First-principles data

Q: What does HSE06 hybrid DFT give for C6 K2 Ru1 Ti1 in Fm-3m?
A: The volume is 13.7 Å³ per atom.

Task: estimate the HSE06 hybrid DFT result for rock-salt VN in Fm-3m.
Answer: volume 8.4 Å³ per atom
When VN (Fm-3m) is measured, the volume is 8.77 Å³/atom (diffraction).

Q: What does SevenNet-0 (machine-learned potential) give for lanthanum nitride in P63/mmc?
A: The volume is 21.1 Å³ per atom.
In the lab, LaN (Fm-3m) shows a volume of 18.50 Å³/atom (diffraction).

Task: estimate the DFT (PBEsol) result for Co1 Mn1 in Pm-3m.
Answer: volume 11.1 Å³ per atom